First-principles data

Calculations on CCr (Fm-3m) (+1.6% (110) biaxial strain) with HSE06 yield a density of states within about 0.2 eV of the Fermi energy of 0.118 states/eV per atom, a near-EF spin polarization of 41.01 %, a max. atomic spin moment ms of 2.212 μ_B, a strain energy Es of -5.891 meV atom⁻¹ and a mean in-plane normal stress in the tension-positive convention of 2.604 GPa.

Calculations on BaCu2Al (R-3m) (+1.5% uniaxial strain along [0001]) with LDA yield a density of states within about 0.2 eV of the Fermi energy of 0.504 states/eV per atom, a Fermi-surface average of vF of 5.758 10⁵ m/s, a strain energy Es of 1.150 meV atom⁻¹ and a uniaxial tensile stress (negative in compression) of 1.272 GPa.

Calculations on CrRh4 (I4/mmm) with r2SCAN yield a density of states within about 0.2 eV of the Fermi energy of 1.139 states/eV per atom.

Calculations on LaSSeY (R3m) with LDA (VWN) yield a density of states within about 0.2 eV of the Fermi energy of 0.469 states/eV per atom and a Fermi-surface average of vF of 4.594 10⁵ m/s.

Calculations on Ru5Ti (Cmmm) with LDA yield a density of states within about 0.2 eV of the Fermi energy of 1.071 states/eV per atom.

Calculations on Se2Ti (P6_3mc) (+0.8% (0001) biaxial strain) with optB88-vdW yield a density of states within about 0.2 eV of the Fermi energy of 0.329 states/eV per atom, a strain energy Es of 1.053 meV atom⁻¹ and a mean in-plane normal stress in the tension-positive convention of 1.020 GPa.

Calculations on SnPbGe2 (Pmc21) (-0.8% biaxial strain in the (001) plane) with r2SCAN+rVV10 yield a density of states within about 0.2 eV of the Fermi energy of 0.070 states/eV per atom, a strain energy Es of 1.433 meV atom⁻¹ and a mean in-plane normal stress in the tension-positive convention of -0.962 GPa.

With rVV10, we obtain for NiSe2 (P-3m1) (-2.4% (0001) biaxial strain) a density of states within about 0.2 eV of the Fermi energy of 0.533 states/eV per atom, a Fermi-surface average of vF of 4.727 10⁵ m/s, a strain energy Es of 11.15 meV atom⁻¹ and a mean in-plane normal stress in the tension-positive convention of -3.895 GPa.

Calculations on LaAuGa2 (R-3m) with WC yield a density of states within about 0.2 eV of the Fermi energy of 0.490 states/eV per atom and a Fermi-surface average of vF of 5.429 10⁵ m/s.

With optB88-vdW, we obtain for Sr2CuO3 (Immm) (-2% biaxial strain in the (010) plane) a density of states within about 0.2 eV of the Fermi energy of 0.114 states/eV per atom.

Calculations on Ni2RuW (P4/mmm) with r2SCAN yield a density of states within about 0.2 eV of the Fermi energy of 0.674 states/eV per atom, an intraband plasma frequency ωp (isotropic average) of 4.314 eV, an ab-plane unscreened plasma frequency of 4.237 eV, a Drude plasma energy ħω_p along the c axis of 4.466 eV, a (ρλ)_avg over directions of 11.13 10⁻¹⁶ Ω m² and a bulk resistivity × MFP, basal plane of 10.60 10⁻¹⁶ Ω m².

With PBEsol+SOC, we obtain for cubic O3Re (ε_[111] = +1.5%, uniaxial) a density of states within about 0.2 eV of the Fermi energy of 0.220 states/eV per atom and a Fermi-surface average of vF of 8.387 10⁵ m/s.

Calculations on Al6CuTi (P4/mmm) with HSE06 yield a density of states within about 0.2 eV of the Fermi energy of 0.439 states/eV per atom.

Calculations on Au3Ru (Cmmm) with optB86b-vdW yield a density of states within about 0.2 eV of the Fermi energy of 0.751 states/eV per atom and a Fermi-surface average of vF of 3.720 10⁵ m/s.

Calculations on Ag2Hf (P4/nmm) (at 7.5 GPa) with TM yield a density of states within about 0.2 eV of the Fermi energy of 0.343 states/eV per atom.

With PBEsol, we obtain for Ag3Pd4 (I4/mmm) a density of states within about 0.2 eV of the Fermi energy of 0.854 states/eV per atom.

With BEEF-vdW, we obtain for BiInO2 (P6_3/mmc) (-3.6% (11-20) biaxial strain) a density of states within about 0.2 eV of the Fermi energy of 0.153 states/eV per atom and a mean in-plane normal stress in the tension-positive convention of -7.907 GPa.

With LDA, we obtain for Ca2IrRhN2 (Pmmm) (on the lattice of Sr2IrRhN2) a density of states within about 0.2 eV of the Fermi energy of 0.362 states/eV per atom.

With optB86b-vdW, we obtain for Heusler Co2ScSn (at 20 GPa) a density of states within about 0.2 eV of the Fermi energy of 0.407 states/eV per atom, a Fermi-surface average of vF of 3.753 10⁵ m/s, a near-EF spin polarization of 59.34 % and a max. atomic spin moment ms of 0.569 μ_B. Experimentally, Co2ScSn (Fm-3m) at ambient pressure has an ordered moment of 0.55 μB (for Co, magnetization at 5 K).

Calculations on InGa2N2As (P3m1) (at 15 GPa) with vdW-DF-cx yield a density of states within about 0.2 eV of the Fermi energy of 0.089 states/eV per atom.

Calculations on SnGeN2 (P63/mmc) with HSE06 yield a density of states within about 0.2 eV of the Fermi energy of 0.041 states/eV per atom.

Calculations on BePbSnTe3 (Imm2) with PBEsol yield a density of states within about 0.2 eV of the Fermi energy of 0.147 states/eV per atom.

With OFR2, we obtain for TiNbZn2 (P4/mmm) a density of states within about 0.2 eV of the Fermi energy of 0.649 states/eV per atom and a Fermi-surface average of vF of 3.970 10⁵ m/s.

With HSE06, we obtain for L10 IrTa a density of states within about 0.2 eV of the Fermi energy of 0.613 states/eV per atom and a Fermi-surface average of vF of 7.401 10⁵ m/s.

With rev-vdW-DF2, we obtain for GaInSb2 (R3m) a density of states within about 0.2 eV of the Fermi energy of 0.043 states/eV per atom.

With LDA (VWN), we obtain for Ti3RuPd4 (P4/mmm) a density of states within about 0.2 eV of the Fermi energy of 0.573 states/eV per atom.

With LDA, we obtain for CaCd3O4 (Pm-3m) a density of states within about 0.2 eV of the Fermi energy of 0.086 states/eV per atom.

With r2SCAN, we obtain for Au5Nb (Cmmm) (ε_[001] = -0.8%, uniaxial) a density of states within about 0.2 eV of the Fermi energy of 0.783 states/eV per atom, a strain energy Es of 0.050 meV atom⁻¹ and a uniaxial tensile stress (negative in compression) of -0.326 GPa.

With AM05, we obtain for C4MoTi2V (P2/m) a density of states within about 0.2 eV of the Fermi energy of 0.401 states/eV per atom.

With r2SCAN, we obtain for CGeSi2 (P3m1) (+2.4% (0001) biaxial strain) a density of states within about 0.2 eV of the Fermi energy of 0.149 states/eV per atom, an intraband plasma frequency ωp (isotropic average) of 1.901 eV, an ab-plane unscreened plasma frequency of 2.115 eV, a Drude plasma energy ħω_p along the c axis of 1.376 eV, a (ρλ)_avg over directions of 56.01 10⁻¹⁶ Ω m² and a bulk resistivity × MFP, basal plane of 46.67 10⁻¹⁶ Ω m².

With r2SCAN, we obtain for Cu3La6Ni (Amm2) (ε_[010] = +0.5%, uniaxial) (remark: doubtful) a density of states within about 0.2 eV of the Fermi energy of 0.962 states/eV per atom.

Calculations on Mg4IrCu3 (P4/mmm) with r2SCAN+SOC yield a density of states within about 0.2 eV of the Fermi energy of 0.385 states/eV per atom.